* Cs2PdSe8 (#142), lattice parameters and atomic positions from r2SCAN+rVV10: DD-RSH-CAM with r²SCAN's spin-orbit coupling computed band gap 2.59 eV
* SmBiW2O9 (#62): r²SCAN+D3 lattice constant a 32.334 Å, lattice constant b 5.651 Å, lattice constant c 3.992 Å [experiment: a = 32.38, b = 5.664, c = 3.996 Å (293 K, diffraction, on the paper's own axes)]
* pyrite-type RhSe2 (#205): optB86b-vdW spin moment of Rh 0.00 μB
* Sr2Bi2O5 (#62): AM05 volume 19.0 Å³ per atom
* demicheleite-(Cl) (BiSCl) (#62): vdW-DF3-opt2 lattice constant a 7.780 Å, lattice constant b 3.995 Å, lattice constant c 9.856 Å [experiment: a = 7.7, b = 4, c = 9.87 Å (diffraction, on the paper's own axes)]
* Na2MnGe2Se6 (#140): LAK (remark: in its own antiferromagnetic order) net magnetic moment 0.00 μB per atom
* chalcopyrite CuGaSe2, using the r²SCAN-relaxed structure: AFQMC (remark: in a supercell of 8 atoms, carried to the infinite crystal by the RPA) volume 21.6 Å³ per atom [experiment: volume 21.76 Å³/atom (293 K, diffraction)]
* inverse Heusler Fe2CoGa: DFT (PBEsol) net magnetic moment 1.24 μB per atom [experiment: Fe2CoGa (L2_1, Fm-3m): saturation moment per atom 1.27 μB]